ZnGa2GeN4 (space group Pm, #6), at the lattice parameters of ZnAl2GeN4
functional: optB86b-vdW
calculated smallest valence-to-conduction band gap at the same k-point: 1.027 eV
experiment: unstrained ZnGa2GeN4 (alloy, P63mc): band gap 3.02 eV

ZrSSe (space group Pnma, #62)
functional: DFT-r2SCAN
calculated smallest valence-to-conduction band gap at the same k-point: 1.147 eV

SrZnC2O6 (space group R-3, #148)
functional: DFT-HSE06
calculated smallest valence-to-conduction band gap at the same k-point: 6.754 eV
hole effective mass mh* harmonically averaged over directions: 2.784 m_e
isotropic shear modulus μ (Hill approximation): 32.51 GPa
Hill-averaged Young's modulus: 87.17 GPa
elastic constant C11: 174.0 GPa
elastic constant C12: 84.57 GPa

rhombohedral BiFeO3
functional: DSH
calculated smallest valence-to-conduction band gap at the same k-point: 4.522 eV
maximum local spin moment: 4.334 μB
experiment: ordered moment 3.9 μB (for Fe, give or take 0.2, including the spin that spreads onto neighbouring oxygen, at 5 K, by inelastic neutron scattering, on a single crystal)

Na2CdSiSe2Te2 (space group C2, #5)
functional: DFT-r2SCAN
calculated smallest valence-to-conduction band gap at the same k-point: 1.826 eV

Rb2CdZnP2 (space group P-6m2, #187)
functional: PBEsol0
calculated smallest valence-to-conduction band gap at the same k-point: 1.578 eV

InGa2AlO6 (space group R-3, #148), +1.5% biaxial strain parallel to (0001)
functional: DD-RSH-CAM
calculated smallest valence-to-conduction band gap at the same k-point: 5.733 eV

NaGeP (space group R3m, #160)
functional: vdW-DF
calculated smallest valence-to-conduction band gap at the same k-point: 0.846 eV